germanium diselenide(100) in Fdd2, 9.8 Å film; revTPSS; ionization potential: 5.54 eV
TiRuO4 in P-421m, N substituting for O (next to 1 Ru and 2 Ti), 12.5% N; DFT (r2SCAN); density of states within about 0.4 eV of the Fermi level: 0.490 states/eV per atom
NbWTe4 in Pmn21, sheet, 1 layer; DFT (LDA); cleavage energy: 0.41 J/m²
gamma-indium(III) sulfide; PBE+D3(BJ); volume: 22.4 Å³ per atom [experiment: In2S3 (R-3c): volume 21.83 Å³/atom (diffraction)]
AlCl3 in C2/m, sheet, 2 layers; vdW-DF-cx; calculated band gap: 5.16 eV
ordered Al₀.₅In₁.₅O₃ in R3; DFT (PBE); volume: 12.0 Å³ per atom
TiSTe, neutral Te-on-Ti antisite in a sheet, under +3% of biaxial strain in its plane, 36-atom cell, from the pure elements; DFT (PBEsol); formation energy: 3.64 eV
CaMgSe₂ in P4/mmm; SevenNet-0 (machine-learned potential); shear modulus (Hill average): 29.68 GPa; Young's modulus (Hill average): 76.40 GPa; energy of mixing from MgSe and CaSe in the Fm-3m structure: 48.61 meV/atom; Poisson's ratio (Hill average): 0.287; longitudinal speed of sound in a polycrystal: 5.062 km/s; transverse speed of sound in a polycrystal: 2.765 km/s
AlAs, (110) film, about 8 Å thick, with Sb for the outermost As; DFT (PBEsol); electron affinity: 4.32 eV
magnesium silicon phosphide(010) in Pna2₁, 8.1 Å film; PET-OMAD-S (machine-learned potential); surface energy: 0.77 J/m²
MgCoF₄(010) in Cmmm, 6.6 Å film; PBE+U; ionization potential: 7.32 eV
In₂Ga₂AlP₅(112̄0) in R3m, 6.0 Å film; SevenNet-l3i5 (machine-learned potential); surface energy: 0.67 J/m²
Hf₄ZrSe₉Te in P3m1, neutral Se-site vacancy (site 5 of 9), 45-atom cell; PBE+D3(BJ) (remark: doubtful); density of states within about 0.4 eV of the Fermi level: 0.234 states/eV per atom
Y₂ScGaN₄ in R3̄m, Al-on-Y substitution, 1 in 8; r2SCAN+rVV10; calculated widest gap near the Fermi level: 1.196 eV; calculated gap between filled and empty levels: 1.196 eV
half-Heusler LuPtBi(110), 11.5 Å film; DFT (PBE); work function: 3.72 eV
TaWN₂ in P3m1, neutral N-site vacancy (next to 3 Ta and 1 W), under +0.8% of biaxial strain in the (0001) plane, 32-atom cell, from the pure elements; PET-MAD-S 1.6 (machine-learned potential); formation energy: 2.18 eV
MgHgZnTe₃ in P3m1; PET-OMat-S (machine-learned potential); bulk modulus: 36 GPa
WMoP₂Cl₂ in P3m1, neutral Cl-site vacancy (next to 3 W), under +2.25% of biaxial strain in the (0001) plane, 24-atom cell, from the pure elements; PBE+D3(BJ); formation energy: 2.91 eV
MgPbO₂ in P4mm, ultrathin sheet, 1 layer; rev-vdW-DF2; cleavage energy: 0.18 J/m²
InAlBN₃ in Cm, neutral N-site vacancy (site 5 of 6), 36-atom cell; DFT (PBEsol); largest shift of a host atom: 0.211 Å
Ga₂AlAs₃ in P3m1, neutral Al-on-As antisite defect (next to 4 Ga), 24-atom cell, from the pure elements; revPBE+D3(BJ) (remark: doubtful: it includes the strain energy of another functional's geometry); formation energy: 2.29 eV
ordered In₀.₈Ga₀.₂Bi in I4̄m2; DFT (r2SCAN) (remark: doubtful); density of states within about 0.2 eV of the Fermi level: 0.081 states/eV per atom
Ti₂CN(112̄0) in R3̄m, 9.1 Å film; WC (remark: doubtful: it includes the strain energy of another functional's geometry); surface energy: 3.59 J/m²
BiSb in R3m, (11-20) surface, 11.2 Å film; DFT (LDA) (remark: doubtful: it includes the strain energy of another functional's geometry); surface energy: 0.53 J/m²